[DFT-LDA] tetragonal PbSi4C5 (I-4), neutral V_C center (4-fold site), pure-element reservoirs, 30-atom supercell (remark: doubtful: it includes the strain energy of another functional's geometry): ΔEf = 4.80 eV
[DFT (PBE)] rocksalt indium nitride (Fm-3m): volume = 13.1 Å3/atom [experimental value: InN (P63mc): volume = 15.39 Å³/atom (diffraction)]
[DFT (PBE)] Rb2Mg2SbBi (P4mm), Na substituting for Mg, 1 in 8: calculated largest eigenvalue gap in the neighborhood of the Fermi level = 0.559 eV, calculated gap between the highest occupied and lowest unoccupied levels = 0.000 eV
[HSEsol] (11-20) trigonal TiSiC2 surface (P3m1), d_slab = 9.7 Å: calculated lowest direct bandgap = 1.723 eV
[DFT-LDA] tetragonal CsPbBr2Cl (P4/mmm): calculated VBM–CBM gap = 1.38 eV [experimental value: CsPbBr2Cl (alloy, Pnma): band gap = 2.59 eV]
[DFT-LDA] arsenic triselenide, two-dimensional crystal: E_vac − E_VBM = 5.29 eV
[AM05] tetragonal Zn2SO (P-4m2): bulk modulus K = 100 GPa
[PBE+D3] trigonal bismuth monotelluride (P-3m1), neutral V_Bi center (site 3 of 3), 36-atom host supercell, Bi-rich regime (remark: doubtful: it includes the strain energy of another functional's geometry): ΔEf = 1.59 eV
[DFT (PBE)] In6SbAs2P3 (P31m): G_Hill = 25.39 GPa, Hill-averaged Young's modulus = 65.20 GPa, highest phonon frequency at q = 0 for the cell used in the calculation = 292.1 cm^-1, ΔH_mix relative to In2AsP (P3m1) and In2SbP (P3m1) = -0.440 meV atom⁻¹, Hill-averaged Poisson ratio = 0.284, empirically estimated Vickers hardness = 3.833 GPa
[DFT (PBE)] Sn5Ge3Si2 (R3m): electronic DOS in a window of about ±0.4 eV centered on the Fermi energy = 0.124 states/eV per atom
[optB88-vdW] NiAs-type vanadium phosphide (P63/mmc): volume = 13.6 Å3/atom [experimental value: volume = 13.62 Å³/atom (diffraction)]
[r2SCAN meta-GGA] ilmenite-type zinc metatitanate, vanadium at the Ti position, substituted fraction x = 1/8: net magnetic moment of the simulation cell (spin only) = 1 Bohr magnetons, maximum local spin moment = 0.780 Bohr magnetons